## CsNaPH (space group P3m1), (11-20) surface, 10.2 Å film
HISS results
computed E_g: 1.7 eV

## AgLuTe₂(101) (space group P4̄2₁m), thickness t = 7.7 Å
DFT (PBEsol) results
computed E_g: 1.4 eV

## Zn₄Sc₂MgCa(101̄0) (space group R3̄m), thickness t = 5.4 Å
r2SCAN+rVV10 results
computed E_g: 0.0 eV

## AlAg(001) (space group Pmmn), thickness t = 9.4 Å
DFT (PBEsol) results
computed E_g: 0.0 eV

## TaYN₂O (space group Pmc2₁)
r2SCAN meta-GGA results
computed E_g: 2.8 eV
experimental value: TaYN2O (alloy, Pnma): band gap 2.1 eV (diffuse reflectance)

## AgAu₈Pd₂ (space group C2/m)
r2SCAN+SOC results
computed E_g: 0.0 eV

## 3R-silver indium oxide
GAM results
computed E_g: 0.5 eV
experimental value: band gap 2.0 eV

## SnInAg(110) (space group F4̄3m), thickness t = 11.7 Å
HSE06 hybrid DFT results
computed E_g: 0.0 eV

## RhCs₄O₄ (space group C2/m)
HSE06 hybrid DFT results
computed E_g: 2.4 eV

## CdMg₅S₆, (010)-oriented slab, around 11 Å thick, {110} surface in the parent cubic setting
HSE12s results
computed E_g: 2.4 eV

## InCuSc(112̄0) (space group P6₃/mmc), thickness t = 4.5 Å
HSE06 hybrid DFT results
computed E_g: 0.0 eV

## Rh₃V(0001) (space group P6₃/mmc), thickness t = 8.5 Å
HSE12 results
computed E_g: 0.0 eV